First-principles data

DFT-PBEsol predicts that the Mg-Zr-Ru-In compound MgZrRuIn [P4mm] (+3% strain applied along the [110] axis) has a calculated band gap of 0.0 eV.
RPBE gives trigonal ZrLi₂F₆ (ε_biax = +0.5% in the (0001) plane) (remark: doubtful) a mean electron mass of 4.92 electron masses.
DFT-PBEsol predicts that VNbO4 [Cmmm] (+0.8% biaxial strain in the (001) plane) has a calculated band gap of 0.0 eV.
DFT-PBE gives ZrZnP [P-62m] (-1.2% uniaxial strain along [0001]) a lattice constant a of 6.770 Å, a lattice constant c of 3.658 Å, a density of 6.435 g/cm³, a mean distance to the nearest neighbour of 2.560 Å, a shortest distance from Zn to its first shell of neighbours of 2.531 Å and a longest distance from Zn to its first shell of neighbours of 2.551 Å.
DFT (r2SCAN) gives lead titanium tin oxide (Pb₂TiSnO₆) [P4/mmm] (P = 5 GPa) a calculated band gap of 2.2 eV.
DFT-PBEsol predicts that Ga2PAs [P3m1] (on the lattice of In2PAs) (remark: doubtful) has an elastic constant C44 of 29.11 GPa, a Poisson's ratio (Hill average) of -0.004, a longitudinal speed of sound in a polycrystal of 4.063 km/s, a transverse speed of sound in a polycrystal of 2.879 km/s and an elastic Debye temperature of 310.6 K.
DFT (r2SCAN) gives titanium molybdenum nitride (TiMoN₂) [P3m1] a density of states within about 0.2 eV of the Fermi level of 0.404 states/eV per atom, a spin polarisation near the Fermi level of -13.33 % and a largest spin moment on one atom of 0.455 μB.
DFT-PBEsol predicts that B1 TiO has a volume of 9 Å³ per atom. Experimentally, it has a volume of 9.11 Å³/atom (diffraction).
DFT-PBEsol predicts that a nanosheet of SnGaSbS₄ has a mean electron mass of 0.50 electron masses.
SevenNet-0 (machine-learned potential) predicts that Ba3SrZr2Nb2O12 [I4mm] has a lowest optical phonon at the zone centre (negative if imaginary) of -76.88 cm⁻¹.
DFT-PBE predicts that lanthanum gallium germanide (LaGaGe) [P6̄m2] has a mean Fermi velocity of 4.322 10⁵ m/s.
DFT-PBEsol predicts that ZnGeN₂ [R3m] (+2% [0001] uniaxial strain, lateral dimensions fixed) has an energy relative to the unstrained cell of 4.225 meV/atom and a uniaxial stress, positive in tension of 6.020 GPa.
GW (G0W0 from PBE) predicts that rock-salt LiH ((111) biaxial strain, ε∥ = -3.6%, ε⊥ = 0) has a calculated band gap of 4.8 eV.
DFT-PBE predicts that iridium cobalt nickel silicide (IrCoNiSi₆) [I4mm] has a lattice constant a of 3.869 Å, a lattice constant c of 16.80 Å, a density of 6.314 g/cm³, a mean distance to the nearest neighbour of 2.357 Å, a shortest distance from Co to its first shell of neighbours of 2.320 Å and a longest distance from Co to its first shell of neighbours of 2.357 Å.
PET-OMAD-S (machine-learned potential) gives Al₃In₃N₅P [P3m1] ((0001) biaxial strain, ε∥ = +2.4%, ε⊥ = 0) an energy relative to the unstrained cell of 12.70 meV/atom and a mean in-plane stress, positive in tension of 5.831 GPa.
DFT (r2SCAN) predicts that indium sodium selenide (InNa₃Se₂) [Pmmm] (P = 1 GPa) has a lattice constant a of 4.045 Å, a lattice constant c of 8.280 Å and a longest distance from Se to its first shell of neighbours of 2.939 Å.
vdW-DF-cx predicts that a nanosheet of GaSBr has a hole mass (harmonic mean over directions) of 0.450 m_e.
EAM (force field) gives the Ti-Ag compound Ti₂Ag [I4/mmm] a lowest optical phonon at the zone centre (negative if imaginary) of 111.8 cm⁻¹.
hybrid DFT (HSE06) predicts that Janus SnSSe [P3m1] has a calculated smallest direct gap of 2.107 eV.
DFT (r2SCAN) gives the Pd-Au-Ag-In compound Pd₄Au₃Ag₂In₃ [P3̄m1] (P = 9 GPa) a density of states within about 0.4 eV of the Fermi level of 0.304 states/eV per atom.
DFT (LDA) predicts that B1 ScSb (remark: without LO-TO splitting) has a top optical phonon of 228 cm⁻¹.
DFT-PBE predicts that scandium aluminum gallium nitride (Sc₂AlGaN₄) [P1̄] (P1̄ ordered phase, 80% dissimilar pairs) has a hole mass (harmonic mean over directions) of 0.404 m_e, a shear modulus (Hill average) of 131.8 GPa, a Young's modulus (Hill average) of 324.4 GPa, a highest zone-centre vibration of the computed cell of 679.0 cm⁻¹, an energy relative to the Cm order of 3.692 meV/atom and a Poisson's ratio (Hill average) of 0.231.
DFT-PBEsol predicts that cesium rubidium tin iodide (CsRbSnI₆) [F4̄3m] (ε_biax = -1.5% in the (111) plane) has a lattice constant a of 11.43 Å, a density of 4.895 g/cm³, a mean distance to the nearest neighbour of 3.117 Å, a shortest distance from Sn to its first shell of neighbours of 2.863 Å, a longest distance from Sn to its first shell of neighbours of 2.863 Å and a strain normal to the (111) plane of 0.905 %.
DFT-PBEsol predicts that manganese cobalt nickel germanide (Mn₂CoNiGe₂) [P6̄m2] has a calculated band gap of 0.0 eV.
DFT (r2SCAN) gives zirconium silicide (Zr₃Si) [P4₂/n] (keeping the Ta₃Si lattice) a mean distance to the nearest neighbour of 2.592 Å and a mean distance from the Zr site to its first shell of neighbours of 2.964 Å.
rSCAN predicts that Ga2Al2AsP3 [Fmm2] (+2% uniaxial strain along [010], other dimensions held) has a mean electron mass of 0.19 electron masses.
DFT (r2SCAN) gives stishovite (SiO₂) [P4₂/mnm] (+2.4% strain applied along the [110] axis) (remark: without LO-TO splitting) a top optical phonon of 937 cm⁻¹. Measurements on unstrained SiO2 (P42/mnm) find a highest zone-centre phonon of 966.2 cm⁻¹ (Raman).
DFT-PBEsol gives vanadium chromium tantalum carbide (V₂CrTa₃C₆) [C2/m] a volume of 10 Å³ per atom.
DFT (LDA) gives Ca2CdZnO4 [Pm] a mean electron mass of 0.32 electron masses.
DFT (r2SCAN) gives magnesium zinc oxide (Mg₅ZnO₆) [P31m] a mean electron mass of 0.35 electron masses.
WC predicts that B2 CoGa [Pm-3m] has a density of states within about 0.2 eV of the Fermi level of 0.636 states/eV per atom and a mean Fermi velocity of 2.662 10⁵ m/s.
DFT-PBEsol predicts that magnesium cadmium zinc selenide (MgCd₃Zn₃Se₇) [R3m] ((0001) biaxial strain, ε∥ = +4.5%, ε⊥ = 0) has a mean distance to the nearest neighbour of 2.564 Å, a shortest distance from Cd to its first shell of neighbours of 2.669 Å and a longest distance from Cd to its first shell of neighbours of 2.682 Å.